tungsten trisulphide (WS3) in P6/mmm was studied in PBE, where its DOS within ~0.4 eV of EF equals 0.513 states/eV per atom.
Within vdW-DF-C09, Li2SbVO6 in R-3 (remark: without LO-TO splitting) is found to have a maximum zone-center phonon frequency (no LO-TO splitting) of 775 cm⁻¹.
Within PET-OMat-S (machine-learned potential), Pb3C2Ge in P3m1 is found to have a V/N of 23 Å³/atom.
Within PET-OMAD-S+D3(BJ) (machine-learned potential), Cd2AsI in P3m1 (sheared by +3% between the [0001] and [1-100] axes) is found to have a lowest q = 0 optical phonon frequency ν_opt (minus sign if imaginary) of 33.39 cm⁻¹.
Within PBE, an atomically thin sheet of Ga3Te2Se (under an in-plane biaxial strain of +3%) is found to have a strain energy per atom of 10.97 meV per atom and a mean normal membrane stress (tension positive) of 1.493 N/m.
Within LDA (VWN), β-indium(II) selenide in P63/mmc (under biaxial strain of +1.5% in the (0001) plane) is found to have a theoretical energy gap of 0.0 eV. In experiments on unstrained InSe (P63/mmc), the band gap is 1.34 eV (single crystal, 17 K, optical absorption edge).
Within LDA, AlGa5As6 in P3m1 (remark: doubtful: it includes the strain energy of another functional's geometry) is found to have a heat of formation of -0.3 eV/atom.
Within MACE-MPA-0+D3(BJ) (machine-learned potential), ZnCdO2 in P3m1 (under biaxial strain of -1% in the (0001) plane) is found to have a V/N of 14 Å³/atom.
Within PBEsol, GeSi3 in P3m1 (remark: doubtful: the gap is so narrow that the bands may be inverted) is found to have a direction-averaged hole mass mh (harmonic mean) of 0.201 m0.
Within PBE, Na4Mg2CS2 in P4/mmm is found to have a heat of formation of -0.2 eV/atom.
zinc-blende aluminium phosphide in F-43m (under uniaxial strain of +0.8% in the [110] direction) was studied in B3LYP, where its theoretical energy gap equals 2.9 eV. Measurements on unstrained AlP (zincblende, F-43m) find a band gap of 2.43 eV (300 K, indirect).
Within PBEsol, Nb4Ge3C in P-43m is found to have a DOS within ~0.2 eV of EF of 0.755 states/eV per atom.